DFT results

HSE06@PBE gives W3S5Se (Cm) (+3% biaxial strain in the (001) plane, other dimensions held) a calculated band gap of 1.1 eV.
PBE gives the nickel zirconium fluoride NiZrF6 (Fm-3m, no. 225) a magnetic moment of 0.2 μB per atom.
PBEsol gives the chromium tungsten nitride CrWN2 (P-3m1, no. 164) (remark: doubtful) a lowest optical phonon at the zone centre (negative if imaginary) of 171.9 cm⁻¹.
PBEsol predicts that the cobalt nickel silicide CoNi3Si4 (Pm, no. 6) (biaxially strained by +3% in the (010) plane) has a density of states within about 0.2 eV of the Fermi level of 0.326 states/eV per atom, an energy relative to the unstrained cell of 6.037 meV/atom and a mean in-plane stress, positive in tension of 3.347 GPa.
LDA gives AgGaTe2 (R3m) a volume of 24 Å³ per atom. In experiments on AgGaTe2 (I-42d), the volume is 29.51 Å³/atom (diffraction).
r2SCAN predicts that intermetallic LiAuSn2 (P-3m1, no. 164) (-1.5% [0001] uniaxial strain) has a volume of 22 Å³ per atom.
LAK gives the lithium aluminum tin oxide LiAlSn2O6 (Pmm2, no. 25) a hole mass (harmonic mean over directions) of 2.321 m_e.
PBE gives rubidium fluoride (F-43m, no. 216) a volume of 31 Å³ per atom. As measured, RbF (Fm-3m) has a volume of 22.43 Å³/atom (diffraction).
PBE predicts that HfZrCN (R3m, no. 160) (biaxially strained by +1% in the (0001) plane) has a density of states within about 0.2 eV of the Fermi level of 0.246 states/eV per atom, a mean Fermi velocity of 8.284 10⁵ m/s, an energy relative to the unstrained cell of 3.981 meV/atom and a mean in-plane stress, positive in tension of 5.082 GPa.
r2SCAN gives Ta2Nb3C2N3 (Amm2) (+2% biaxial strain in the (001) plane, other dimensions held) (remark: doubtful) an energy relative to the unstrained cell of 21.09 meV/atom.
r2SCAN gives the titanium tantalum carbide Ti3Ta5C4 (P3m1, no. 156) (biaxially strained by -1% in the (0001) plane) a density of states within about 0.4 eV of the Fermi level of 0.585 states/eV per atom, an energy relative to the unstrained cell of 4.206 meV/atom and a mean in-plane stress, positive in tension of -5.153 GPa.
PBE predicts that rock-salt TiN (Fm-3m) (+1% uniaxial strain along [001]) has a lowest optical phonon at the zone centre (negative if imaginary) of 477.3 cm⁻¹.
PBE gives In2GaSb3 (Pm) (+3% uniaxial strain along [001]) an energy relative to the unstrained cell of 6.352 meV/atom and a uniaxial stress, positive in tension of 2.001 GPa.
r2SCAN gives GeSiO4 (Cc) (+2% biaxial strain in the (100) plane) a longest distance from O to its first shell of neighbours of 1.741 Å.
PBEsol gives Al3As2Sb (P3m1, no. 156) a formation energy of -0.3 eV per atom.
r2SCAN predicts that the sodium aluminum phosphide Na3AlP2 (C2/c, no. 15) (biaxially strained by -4.5% in the (001) plane) has a hole mass (harmonic mean over directions) of 1.380 m_e and a mean in-plane stress, positive in tension of -2.700 GPa.
SevenNet-0+D3(BJ) (machine-learned potential) predicts that SbGaSe2Te (R3m, no. 160) has a volume of 25 Å³ per atom.
RPBE gives Li3TaSe2Te2 (F-43m, no. 216) (remark: doubtful: it includes the strain energy of another functional's geometry) a formation energy of -0.9 eV per atom.
r2SCAN predicts that the manganese zirconium oxide Mn2Zr2O7 (Ima2, no. 46) has a magnetic moment of 0.7 μB per atom.
PBE predicts that an ultrathin sheet of Ga4TeSeS2 has a mean distance to the nearest neighbour of 2.425 Å, a height between the outermost atoms of 5.054 Å, a lattice constant a of 3.813 Å, a lattice constant b of 6.559 Å and a mean distance from the Ga site to its 4 nearest neighbours of 2.479 Å.
SevenNet-l3i5 (machine-learned potential) predicts that Mg2Hg3Se5 (Imm2) has a formation energy of -0.6 eV per atom.
PBE gives the strontium lead titanium oxide SrPbTi2O6 (Cmcm, no. 63) a hole mass (harmonic mean over directions) of 0.560 m_e.
PBEsol gives CdSnGe2O7 (C2, no. 5) an electron effective mass of 0.24 electron masses.
r2SCAN predicts that potassium arsenide (P63/mmc, no. 194) has a calculated smallest direct gap of 0.742 eV.
RPBE gives chalcopyrite magnesium silicon phosphide a calculated smallest direct gap of 1.455 eV. As measured, it has a band gap of 2.34 eV (chalcopyrite, UV-vis-NIR transmittance).
Stillinger-Weber (force field) predicts that Hg4S2SeTe (P3m1, no. 156) has a bulk modulus of 55 GPa.
r2SCAN+rVV10 predicts that Al4TeSe2S (P3m1) (+2.25% shear strain between [1-100] and [0001]) has an energy relative to the unstrained cell of 0.337 meV/atom and a shear stress of 0.189 GPa.
PBE+U gives the sodium nickel chromium oxide Na2NiCr3O8 (R-3m, no. 166) a lattice constant a of 6.014 Å and a lattice constant c of 15.41 Å.
MACE-MPA-0 (machine-learned potential) gives DyGaO3 (R3c) a lowest optical phonon at the zone centre (negative if imaginary) of 117.0 cm⁻¹.
CHGNet 0.3.0+D3(BJ) (machine-learned potential) gives ordered MoSe0.5Te1.5 (P3m1, no. 156) (biaxially strained by +0.75% in the (0001) plane) an energy relative to the unstrained cell of 1.441 meV/atom and a mean in-plane stress, positive in tension of 1.284 GPa.
PBE+D3(BJ) gives the titanium molybdenum niobium sulfide TiMo2NbS8 (P3m1, no. 156) (biaxially strained by +1% in the (0001) plane) a volume of 18 Å³ per atom.
PBEsol predicts that Hg2AsI (P3m1) has a volume of 29 Å³ per atom.